At the DFT (r2SCAN) level, Cu3Au-type Ni₃Pt shows a net magnetization of 0.68 μ_B/atom. Measurements on it find a saturation moment per atom of 0.38 μB (Cu3Au type (L1_2), ordered, annealed, ordered; extrapolated to 0 K).
According to DFT-PBE, Co2 Cu1 (P4/mmm, #123) (lattice fixed to that of Ga₂Cu) has a mean NN distance of 2.557 Å and an average nearest-neighbor distance at the 4-coordinate Co site of 2.557 Å.
According to DFT-PBEsol, wurtzite lithium bromide (P6₃mc, #186) (-4.5% strain along [11̄00], no Poisson relaxation) has an elastic strain energy of 5.054 meV per atom and a σ_uniaxial (tensile > 0) of -1.390 GPa.
At the PET-OMat-S (machine-learned potential) level, MoPdGe (P-62m) (-1.5% biaxial strain in the (10-10) plane) shows an average volume per atom of 15.3 A^3/atom.
According to DFT-PBEsol, Sn3Ge2C (P3m1) has a density of states N(E) averaged over approximately E_F ± 0.2 eV of 0.305 states/eV per atom.
According to DFT-PBEsol, L21 YAu₂In (remark: without LO-TO splitting) has a maximum zone-center phonon frequency (no LO-TO splitting) of 153 cm⁻¹.
According to DFT-PBE, aluminium nitride (AlN) ((0001)-plane biaxial strain: -1%) has an elastic strain energy of 3.136 meV per atom and a mean biaxial stress (tension positive) of -4.682 GPa.
According to DFT (r2SCAN), Ag6TiMn2F18 (P-3m1) has a net magnetization of 0.22 μ_B/atom.
At the rSCAN level, Co6 Nb1 Ta1 (P4/mmm, #123) shows a density of states N(E) averaged over approximately E_F ± 0.2 eV of 0.827 states/eV per atom.
At the DFT-PBEsol level, Fe1 Ni2 Pd1 (Pmm2, #25) (+2.25% [010]/[100] shear strain) shows a mean NN distance of 2.489 Å, a minimum first-shell coordination distance d_min of Ni of 2.444 Å and a maximum first-shell bond length around nickel of 2.672 Å.
According to DFT-PBE, Pb4SnSeTe4 (Imm2) (+2.4% uniaxial strain along [001], other dimensions held) has a hole effective mass (harmonic mean over directions) of 0.133 mₑ, an elastic strain energy of 2.186 meV per atom and a σ_uniaxial (tensile > 0) of 0.821 GPa.
According to DFT-PBE, Cs1 H3 Mo1 (Pm3̄m, #221) (remark: doubtful) has a density of states N(E) averaged over approximately E_F ± 0.2 eV of 0.332 states/eV per atom and a spin polarization near the Fermi level of -25.26 %.
According to DFT (r2SCAN), SiO2 (C2221) (+3% uniaxial strain along [001]) has an elastic strain energy of 1.324 meV per atom and a σ_uniaxial (tensile > 0) of 1.272 GPa.
According to PET-MAD-S 1.6 (machine-learned potential), Al2 N6 Sc1 Y3 (Pmmm, #47) has a ΔH_f of -1.51 eV/atom.
At the DFT (LDA) level, Mg2 S2 Se1 Zn1 (Cm, #8) (remark: doubtful) shows a hole effective mass (harmonic mean over directions) of 0.504 mₑ.
At the DFT-PBE level, cubic lanthanum aluminium oxide (Pm3̄m, #221) ((001)-plane biaxial strain: +2.4%) shows a theoretical E_g^dir of 3.333 eV. Experimentally, unstrained LaAlO3 (R-3c) has a band gap of 5.6 eV (single crystal, optical measurement).